Simulation summary

* NaCl-type SnSe: rMS-RPBEl volume 27.4 A^3/atom [expt.: volume 27.27 Å³/atom (diffraction)]
* Fe₂Ni (space group Immm), -1% equibiaxial strain in (010): r2SCAN meta-GGA (remark: doubtful: it relaxed to a cell whose proportions differ from the given one's by over 8%) volume 11.5 A^3/atom